Crystal, Symmetry, System, Method, Remark, Result, observed
La3YAu4Sn4, C2/m, -, BEEF-vdW, -, volume 27 Å³ per atom, -
NiCu2In3, P3m1, -, DFT-PBEsol, -, formation energy 0.2 eV per atom, -
BaSrZrMnO₆, F4̄3m, magnetic ordering: 120° spiral, DFT-PBEsol, -, largest spin moment on one atom 2.318 μB; energy relative to the parallel start -37.67 meV per Mn atom, -
Pd6AlBi, Amm2, -, r²SCAN+SOC, -, computed band gap 0.0 eV, -
Cu₇Ag, Fm3̄m, -, GFN1-xTB (tight binding), -, shear modulus (Hill average) 22.42 GPa; Young's modulus (Hill average) 61.65 GPa; elastic constant C11 101.0 GPa; elastic constant C12 72.84 GPa; elastic constant C44 30.61 GPa; Poisson's ratio (Hill average) 0.375, -
M'-type LuTaO₄, -, "biaxial ε_∥ = -0.75%, (010) plane", DFT-PBEsol, -, volume 12 Å³ per atom, unstrained LuTaO4 (P2/c): volume 11.92 Å³/atom (diffraction)
Nb₅Ir₇, Pmm2, [010] axis strained uniaxially by +1.2%, DFT-PBEsol, -, volume 15 Å³ per atom, -
Y₃C₂, R3̄m, -, DFT-PBEsol, -, volume 21 Å³ per atom, -
SnSeHBr, R3m, -, r²SCAN+D3(BJ), doubtful: two programs disagree under rev-vdW-DF2, lattice constant c 20.43 Å, -
monoclinic Pt₃Si, -, "biaxial ε_∥ = +0.75%, (001) plane", HSEsol, -, computed band gap 0.0 eV, -
Mn₄Ru₈SbAs₃, Pm3̄m, [001] axis strained uniaxially by -2.25%, DFT-PBEsol, -, "density of states within about 0.4 eV of the Fermi level 0.620 states/eV per atom; spin polarisation near the Fermi level 71.75 %; largest spin moment on one atom 3.397 μB; energy relative to the unstrained cell 5.111 meV/atom; uniaxial stress, positive in tension -5.418 GPa", -
SnZn₅Te₆, P3m1, -, SevenNet-l3i5 (machine-learned potential), -, elastic constant C11 59.35 GPa; elastic constant C12 33.71 GPa; elastic constant C13 24.52 GPa; elastic constant C33 73.35 GPa; elastic constant C44 -7.05 GPa, -
MgAl2Se2S2, C2, -, mTASK, -, hole mass (harmonic mean over directions) 1.397 m_e, -
Hf₂Ge, I4/mcm, "+1.6% (110) biaxial strain, out-of-plane dimension fixed", r²SCAN+SOC, -, "energy relative to the unstrained cell 10.01 meV/atom; mean in-plane stress, positive in tension 5.040 GPa", -
Sc₂AlN₃, Cmc2₁, -, DFT (LDA), -, hole mass (harmonic mean over directions) 0.413 m_e, -
MnFe, Cmmm, "biaxial ε_∥ = +2.4%, (010) plane", HSE12s, "doubtful: the run may have ended in a false, metastable or unconverged electronic or spin state", density of states within about 0.2 eV of the Fermi level 0.411 states/eV per atom; spin polarisation near the Fermi level -52.87 %; largest spin moment on one atom 3.696 μB, -